First-principles data

trigonal Zn2SrP2 (P-3m1, #164) by GGA-PBEsol -> volume 19.9 Å³/atom
trigonal InLu2N3 (P-3m1, #164) by GGA-PBEsol -> elastic constant C13 94.34 GPa, elastic constant C33 343.8 GPa, elastic constant C44 91.66 GPa, Poisson's ratio (Hill average) 0.249, longitudinal speed of sound in a polycrystal 5.521 km/s, transverse speed of sound in a polycrystal 3.192 km/s
cubic BAs (F-43m), +2.25% biaxial strain in the (001) plane, other dimensions held by GW (G0W0@PBEsol) -> calculated smallest direct gap 3.814 eV; vs experiment: unstrained BAs (F-43m): smallest direct gap = 4.12 eV (298 K, ellipsometry)
L12 Cu3Au, at p = 8 GPa by GGA-PBEsol -> Poisson's ratio (Hill average) 0.358, longitudinal speed of sound in a polycrystal 4.818 km/s, transverse speed of sound in a polycrystal 2.267 km/s, elastic Debye temperature 329.6 K; vs experiment: Cu3Au (Pm-3m) at ambient pressure: Debye temperature = 285 K (calorimetric, ordered)
HgZnSTe (R3m) by PET-OMat-S (machine-learned potential) -> bulk modulus 45 GPa
hexagonal palladium monotelluride, +1.5% (0001) biaxial strain by WC -> density of states within about 0.2 eV of the Fermi level 0.522 states/eV per atom, mean Fermi velocity 5.825 10⁵ m/s
rhombohedral TlBiS2 (thallium bismuth sulfide) (R-3m, #166) by PET-OMAD-S (machine-learned potential) -> shear modulus (Hill average) 21.75 GPa, Young's modulus (Hill average) 55.84 GPa, elastic constant C11 77.82 GPa, elastic constant C12 23.85 GPa, elastic constant C13 31.89 GPa, elastic constant C33 57.88 GPa
tetragonal GaCaO (P4/nmm, #129) by SevenNet-l3i5 (machine-learned potential) (remark: without LO-TO splitting) -> top optical phonon 447 cm-1
cubic rhenium trioxide (Pm-3m, #221), at p = 20 GPa by GGA-PBEsol (remark: without LO-TO splitting) -> top optical phonon 851 cm-1
trigonal Zn2BeS2Se (P3m1, #156), -1.5% (0001) biaxial strain by PBEsol+U -> volume 18.3 Å³/atom
TiAl3-type Ga3Nb, -1.5% (001) biaxial strain by r²SCAN -> density of states within about 0.2 eV of the Fermi level 0.137 states/eV per atom, Drude plasma energy (mean over directions) 2.249 eV, Drude plasma energy (in the basal plane) 2.148 eV, Drude plasma energy (along c) 2.438 eV, resistivity times mean free path, ρλ (mean over directions) 50.44 10⁻¹⁶ Ω m², resistivity times mean free path, ρλ (in the basal plane) 60.06 10⁻¹⁶ Ω m²
wurtzite zinc oxide (P6_3mc, #186) by GLLB-SC -> hole mass (harmonic mean over directions) 0.597 m_e; vs experiment: hole mass = 0.59 m_e (wurtzite, single value)
antifluorite potassium selenide (Fm-3m, #225), at p = 2 GPa by HSE06 -> calculated band gap 3.21 eV
zinc-blende GaSb (F-43m), -3.6% biaxial strain in the (001) plane by PW91 -> calculated band gap 0.20 eV; vs experiment: unstrained GaSb (zinc blende, F-43m): band gap = 0.73 eV (300 K, direct)
cubic AlAgRuPt (F-43m, #216) by LDA -> density of states within about 0.2 eV of the Fermi level 0.934 states/eV per atom, mean Fermi velocity 3.320 10⁵ m/s
AlB2-type MgB2 (P6/mmm) by GGA-PBE -> density of states within about 0.2 eV of the Fermi level 0.235 states/eV per atom, mean Fermi velocity 8.349 10⁵ m/s, Drude plasma energy (mean over directions) 7.033 eV, Drude plasma energy (in the basal plane) 7.160 eV, Drude plasma energy (along c) 6.771 eV, resistivity times mean free path, ρλ (mean over directions) 9.109 10⁻¹⁶ Ω m²; vs experiment: plasma energy = 6.3 eV (in the basal plane, 295 K, ellipsometry and reflectivity), plasma energy = 6.3 eV (roughly, along c, from the spectral weight below 1.7 eV, at room temperature, by ellipsometry and reflectivity, on a single crystal)